Calculated properties

Task: estimate the PET-MAD-S 1.6 (machine-learned potential) result for β-cristobalite SiO2 (I-42d).
Answer: volume 15 Å^3/atom
In experiments on SiO2 (P3221), the volume is 12.57 Å³/atom (diffraction).

Q: What does PBEsol give for NiGe (C2/m)?
A: The volume is 13 Å^3/atom.
In the lab, NiGe (Pnma) shows a volume of 13.40 Å³/atom (diffraction).

Task: estimate the r2SCAN result for scheelite-type LuAsO4.
Answer: volume 11 Å^3/atom
As measured, LuAsO4 (I41/amd) has a volume of 12.53 Å³/atom (diffraction).

Q: What does MACE-MPA-0 (machine-learned potential) give for mawsonite (SnFe2Cu6S8) (remark: not the ground state)?
A: The volume is 18 Å^3/atom.
When it is measured, the volume is 18.22 Å³/atom (diffraction).

Q: What does r2SCAN give for Ti4NbW3Cu4 (P-1)?
A: The volume is 15 Å^3/atom.

Task: estimate the PBEsol result for Sn2Pb2SSeTe2 (R3m).
Answer: volume 29 Å^3/atom

Task: estimate the PBEsol result for orthorhombic GeSiC2 (Pmm2).
Answer: volume 12 Å^3/atom

Task: estimate the PBEsol result for cubic BiSrPbSbO6 (F-43m).
Answer: volume 15 Å^3/atom